N₂Zr₅ (C2/c, no. 15), oxygen at an interstitial site by DFT (r2SCAN) => binding energy of one added O atom 5.60 eV, volume that one added O atom takes up -1.3 Å³, change of the cell's net moment with one O atom added 0.00 μB
CaCd3S4 (P-43m), (110) surface by r²SCAN+rVV10 => surface energy 0.6 J/m²
Sc2Pt3Si2 (Pbam), (010) surface by DFT (r2SCAN) => work function 3.7 eV
Tl2GeF6 (Fm-3m) by hybrid DFT (HSE06) => theoretical band gap 6.0 eV
IrO₃Sr (Cmcm, no. 63), neutral vacant oxygen site, O-rich by DFT (r2SCAN) => formation energy 3.7 eV
Hf₂N₃Y₂ (R3̄m, no. 166) by DFT-PBEsol => formation energy -1.6 eV per atom
In₃Sb₃Zr₁₀ (P6̄2m, no. 189), (101̄0) surface plane by DFT (r2SCAN) => surface energy 1.5 J/m²
BaBiKO₄ (P4/nmm, no. 129) by r²SCAN+rVV10 => mean surface energy of the equilibrium shape 0.59 J/m², share of the equilibrium shape on its main form of face 53 %, flatness of the equilibrium shape 2.14, elongation of the equilibrium shape 1, sphericity of the equilibrium shape 0.80, formation energy of a 5 nm particle -1.786 eV per atom
Rh2Se9Cl6 (I41/a) by r²SCAN+rVV10 => volume 26 Å³ per atom; vs measured: volume 25.97 Å³/atom (297 K, diffraction)
AlGd₃O₆ (Cmc2₁, no. 36) by DFT (r2SCAN) => density 7.25 g/cm³, energy above competing phases 12 meV/atom, cohesive energy 6.90 eV/atom
GeHgSb₂ (I4̄2d, no. 122) by HSE06+D3 => magnetic moment 0.0 μB per atom
Y3AlO6 (Cmc21) by an optimally tuned hybrid with spin-orbit coupling => theoretical band gap 7.0 eV
Al₇Cu₅Y (Imm2, no. 44) by DFT (r2SCAN) => density 5.21 g/cm³, energy above competing phases -13 meV/atom, cohesive energy 4.13 eV/atom, states at Fermi level 0.23 per eV per atom
Li2HgSiSe4 (I-42m) by r²SCAN+rVV10 => density 4.92 g/cm³, energy above competing phases -10 meV/atom, cohesive energy 3.28 eV/atom
Al₂Mg₂Se₅ (P3̄m1, no. 164) by hybrid DFT (HSE06) => theoretical band gap 2.1 eV
mercury pyroantimonate (Hg₂Sb₂O₇) (Fd3̄m, no. 227), (110) surface plane by r²SCAN+rVV10 (remark: may be polar) => surface energy 1.7 J/m²